Computed values

Ag₂BaSb₂ [I4/mmm] by HSE12s -> calculated band gap 0.0 eV
CdMg₄Ti₂Zn [P4/mmm], (1,1) superlattice by HSE06 (remark: not the ground state) -> calculated band gap 0.0 eV
Cr₂Rh₅Ru₅ [Pmma], (2,2) superlattice by r2SCAN -> calculated band gap 0.0 eV
BaCdSb₂ [P4/nmm] by HSE06 -> calculated band gap 0.0 eV
CuAlBr₄ (copper(I) tetrabromoaluminate) [I-4] by GW (G₀W₀@r²SCAN) -> calculated band gap 4.4 eV; vs measured: CuAlBr4 (P-42c): optical gap 4.39 eV (powder, diffuse reflectance onset)
Hg₂MgS₂Se₄Zn₃ [Cm] by r2SCAN -> calculated band gap 1.0 eV
C₃Hf₄S [Cmmm] by HSE06 -> calculated band gap 0.0 eV
AgN₂P [I-42d] by PBEsol -> calculated band gap 2.0 eV
AlCu₂GaN₂Sr₂ [P4mm], (1,1) superlattice by PBEsol -> calculated band gap 0.0 eV
Ni2Ga2Al [P-3m1] by HSE06 -> calculated band gap 0.0 eV
B19′ NiTi by optB88-vdW -> calculated band gap 0.0 eV; vs measured: band gap 0 eV (martensite, metallic, no gap)
LiS₂Sc [P3m1] by revM11 -> calculated band gap 7.5 eV